Computed values

## LuPd2Ag (P4/mmm), on the lattice of ScPd2Ag
HSE06 results
theoretical energy gap: 0.00 eV

## LiSc2TaO6 (R3, rhombohedral)
AM05 results
theoretical energy gap: 4.28 eV

## Mo2Ag2Cu (I4mm), +2.4% uniaxial strain along [001], other dimensions held
r2SCAN results
theoretical energy gap: 0.00 eV

## HfPd5 (Cmmm, orthorhombic)
SCAN+rVV10 results
theoretical energy gap: 0.00 eV

## Zr2AgAuZn2 (P-6m2)
HISS results
theoretical energy gap: 0.00 eV

## strontium monoaluminate (C2, monoclinic), +1.5% isotropic strain within the (010) plane
HSE06 results
theoretical energy gap: 5.76 eV
expt.: unstrained SrAl2O4 (P21): optical gap = 6.5 eV (onset of fundamental absorption in VUV spectra)

## AlBN2 (R3m, rhombohedral)
HSE06 results
theoretical energy gap: 4.52 eV

## Sc2AgC (R-3m)
HISS results
remark: doubtful: it relaxed to a cell whose proportions differ from the given one's by over 8%
theoretical energy gap: 0.00 eV

## Sr2ZnSi3 (Cm, monoclinic)
r2SCAN results
theoretical energy gap: 0.00 eV

## InGaSTe (P-3m1)
HSE06+D3(BJ) results
theoretical energy gap: 0.50 eV

## ScZn2 (Cmmm, orthorhombic)
BEEF-vdW results
theoretical energy gap: 0.00 eV

## Hf3Ge3N8 (R-3m, rhombohedral)
HSE06 results
theoretical energy gap: 0.62 eV